[DFT (r2SCAN)] thenardite (Na2SO4) (Fddd), +1.5% biaxial strain in the (001) plane: cell volume per atom = 12.6 Å^3/atom; vs experiment: unstrained Na2SO4 (Fddd): volume 12.67 Å³/atom (diffraction)
[DFT (r2SCAN)] chalcopyrite copper indium diselenide, +0.75% biaxial strain in the (001) plane: cell volume per atom = 24.7 Å^3/atom; vs experiment: unstrained CuInSe2 (I-42d): volume 24.26 Å³/atom (diffraction)
[PET-OMat-S (machine-learned potential)] Mg5Co9P7 (P-6): cell volume per atom = 12.6 Å^3/atom
[EAM (force field)] CoFe (R-3m), started as R-3m: cell volume per atom = 11.4 Å^3/atom; vs experiment: CoFe (Pm-3m): volume 11.66 Å³/atom (diffraction)
[DFT-PBEsol] AgLi3H8N4 (I-4): cell volume per atom = 8.2 Å^3/atom
[DFT-PBEsol] Ga2In2AsSb3 (Pm), -2% biaxial strain in the (100) plane: cell volume per atom = 29.1 Å^3/atom
[PET-OMat-S (machine-learned potential)] CdC6 (P6/mmm), at 3 GPa (remark: doubtful: it relaxed to a cell whose proportions differ from the given one's by over 8%): cell volume per atom = 15.9 Å^3/atom
[DFT-PBE] matlockite-type BaFCl (P4/nmm), at 1.5 GPa: cell volume per atom = 23.4 Å^3/atom; vs experiment: BaFCl (P4/nmm) at ambient pressure: volume 23.25 Å³/atom (diffraction)
[rev-vdW-DF2] SnSi3C2Ge2 (Pm), at 5 GPa: cell volume per atom = 15.5 Å^3/atom
[DFT (LDA)] θ-tantalum nitride (P-6m2), at 6 GPa: cell volume per atom = 10.2 Å^3/atom; vs experiment: TaN (P-6m2) at ambient pressure: volume 10.78 Å³/atom (diffraction)
[DFT (r2SCAN)] LuBiTi2O6 (P4/mmm), at 6 GPa: cell volume per atom = 11.5 Å^3/atom
[DFT-PBEsol] CaAl2HfO6 (R32), at 12 GPa: cell volume per atom = 9.3 Å^3/atom
[CHGNet 0.3.0 (machine-learned potential)] CuBiOTe (P4/nmm): cell volume per atom = 19.9 Å^3/atom
[LAK] tausonite (strontium titanate): cell volume per atom = 12.2 Å^3/atom; vs experiment: volume 11.91 Å³/atom (diffraction)
[DFT (r2SCAN)] CaSbO3 (Pm-3m): cell volume per atom = 14.2 Å^3/atom
[revPBE] B2 cobalt aluminide (Pm-3m), at 10 GPa: cell volume per atom = 11.2 Å^3/atom
[DFT-PBEsol] YPd2Si2 (I4/mmm): cell volume per atom = 16.6 Å^3/atom
[vdW-DF-cx] GaAlNP (P3m1): cell volume per atom = 15.9 Å^3/atom
[GFN1-xTB (tight binding)] Al12Sb3PAs8 (Cm), +1.5% biaxial strain in the (001) plane: cell volume per atom = 22.7 Å^3/atom
[DFT (r2SCAN)] LaNi2As2 (I4/mmm): cell volume per atom = 17.2 Å^3/atom
[DFT-PBE] ordered VTa0.5Nb0.5O4 (Imm2): cell volume per atom = 11.2 Å^3/atom
[GFN1-xTB (tight binding)] GaP (gallium phosphide): cell volume per atom = 22.5 Å^3/atom; vs experiment: volume 20.24 Å³/atom (diffraction)
[DFT-PBEsol] 2H-AlCuO2 (P63/mmc): cell volume per atom = 9.9 Å^3/atom; vs experiment: volume 9.99 Å³/atom (diffraction)
[optB88-vdW] AuO2F6 (P-1): cell volume per atom = 12.5 Å^3/atom; vs experiment: volume 13.06 Å³/atom (diffraction)